First-principles data

* Ca3GeO (space group Imma), on the lattice of Ca3SiO: r²SCAN calculated band gap 0.38 eV [measured: Ca3GeO (Imma): optical gap 0.8 eV (from a Tauc plot for a direct gap, at room temperature, by diffuse reflectance, on a pressed powder)]
* ZnHfO3 (space group #62): TASK calculated band gap 4.78 eV
* Au2AgAl (space group #123): AM05 volume 16.3 Å³/atom
* Al3BP3Sb (space group Amm2): r²SCAN (remark: doubtful) mean electronic relative permittivity 8.880, long-wavelength refractive index (mean over directions) 2.980